In the lab, CuS (P63/mmc) shows a volume of 17.04 Å³/atom (diffraction). When copper(II) sulfide (C2/m, no. 12) is calculated with PBEsol, the V/N is 14.8 Å³ per atom.
We ran SCAN+rVV10 on MnCuRbTe<sub>2</sub> (I-4m2, no. 119) (+2.4% strain applied along the [001] axis) and found that its V/N is 28.6 Å³ per atom.